First-principles data

* SrCaCu2O4 [P4/mmm]: LAK (remark: doubtful: it includes the strain energy of another functional's geometry) E_form -2.1 eV per atom
* Hf4Ni3P8 [P-4m2]: GGA-PBEsol near-Fermi-level density of states (DOS, window half-width ≈ 0.4 eV) 0.375 states/eV per atom
* monoclinic TiPtSe₄ [P2/m, monoclinic]: PBE+D3(BJ) atomic volume 21 Å^3/atom
* monoclinic In₂Hf₂O₇ [C2/m, monoclinic], +1.5% shear strain between [010] and [100]: GGA-PBE (remark: doubtful: the cell may not be fully relaxed) distance from indium to the closest atom in its first coordination shell 2.125 angstrom, d_max from In to its first coordination shell 2.320 angstrom
* 2H-MoTe2 [P63/mmc], +2% biaxial strain in the (0001) plane, other dimensions held: DFT-LDA (remark: without LO-TO splitting) top zone-centre optical mode 288 cm-1; vs experiment: unstrained MoTe2 (P63/mmc): highest zone-centre phonon = 290 cm⁻¹ (micro-Raman)
* Ca2CuAsO4 [P4/mmm]: MACE-MPA-0 (machine-learned potential) compression modulus 99 GPa
* cubic Sn₅C₃ [P4̄3m, cubic]: vdW-DF-C09 lowest zone-center optical phonon frequency (negative if imaginary) 69.04 cm-1
* TiIrCoNi [Pmmm]: GGA-PBEsol theoretical density 12.16 g/cm³, average nearest-neighbor distance 2.580 angstrom, lattice constant a 3.634 angstrom, cell parameter along the b axis 3.664 angstrom, c lattice constant 3.668 angstrom, ⟨d⟩ from the Ti site to its 12 NNs 2.585 angstrom
* trigonal MgCd₃Zn₂S₆ [P3m1, trigonal], +1% biaxial strain in the (0001) plane: GGA-PBE atomic volume 24 Å^3/atom
* L12 Au₃Ag: GGA-PBEsol E_form -0.1 eV per atom
* tetragonal MnFe₂Pd₄Ni₅ [P4mm, tetragonal], -2.4% biaxial strain in the (110) plane: GGA-PBEsol out-of-plane strain ε⊥ for the (110) orientation 2.241 %
* orthorhombic Ta₂AsP [Imm2, orthorhombic], -1% biaxial strain in the (001) plane: r²SCAN near-Fermi-level density of states (DOS, window half-width ≈ 0.2 eV) 0.121 states/eV per atom, ΔE vs. the undeformed cell 4.022 meV atom⁻¹, average in-plane normal stress (+ tensile, − compressive) -3.878 GPa
* monoclinic Ga₄P₂SbAs [Cm, monoclinic], -1.2% biaxial strain in the (001) plane: GFN1-xTB (tight binding) atomic volume 24 Å^3/atom
* orthorhombic Ho₅Mn₂B₂C₅ [Cmmm, orthorhombic]: GGA-PBE E_form -0.2 eV per atom
* orthorhombic Sn₃Ge₅C₂ [Imm2, orthorhombic], -1.5% biaxial strain in the (001) plane: MACE-MPA-0 (machine-learned potential) ΔE vs. the undeformed cell 1.854 meV atom⁻¹, average in-plane normal stress (+ tensile, − compressive) -0.908 GPa
* tetragonal TlAl₂CAs [P4mm, tetragonal], +2% biaxial strain in the (001) plane: GGA-PBEsol lattice constant a 3.921 angstrom, c lattice constant 6.675 angstrom, theoretical density 5.587 g/cm³, average nearest-neighbor distance 2.280 angstrom, distance from arsenic to the closest atom in its first coordination shell 2.515 angstrom, d_max from As to its first coordination shell 2.515 angstrom